r²SCAN run on rhombohedral AuAg3S2 (space group R32) (remark: without LO-TO splitting) finished: highest zone-center phonon frequency = 341 cm⁻¹
r2SCAN+D3(BJ) run on Hf4ZrS9Te (space group P3m1), +3% uniaxial strain along [11-20] (remark: without LO-TO splitting) finished: highest zone-center phonon frequency = 342 cm⁻¹
r²SCAN run on cubic Ru2Ti (space group Fd-3m) (remark: doubtful; without LO-TO splitting) finished: highest zone-center phonon frequency = 319 cm⁻¹
PET-MAD-S 1.6+D3(BJ) (machine-learned potential) run on BiSeBr (space group P21/m), on the lattice of BiTeBr (remark: without LO-TO splitting) finished: highest zone-center phonon frequency = 173 cm⁻¹ [observed: BiSeBr (Pnma): highest zone-centre phonon = 180 cm⁻¹ (film, Raman)]
GGA-PBEsol run on trigonal Al2NP (space group P3m1) (remark: without LO-TO splitting) finished: highest zone-center phonon frequency = 719 cm⁻¹
SevenNet-l3i5 (machine-learned potential) run on hexagonal PdLaAs (space group P6_3/mmc) (remark: without LO-TO splitting) finished: highest zone-center phonon frequency = 159 cm⁻¹
r2SCAN+D3(BJ) run on monoclinic SrGeAs2O8 (space group C2/m) (remark: without LO-TO splitting) finished: highest zone-center phonon frequency = 943 cm⁻¹
r²SCAN run on Na2CdGeSe4 (space group I-42m) (remark: without LO-TO splitting) finished: highest zone-center phonon frequency = 278 cm⁻¹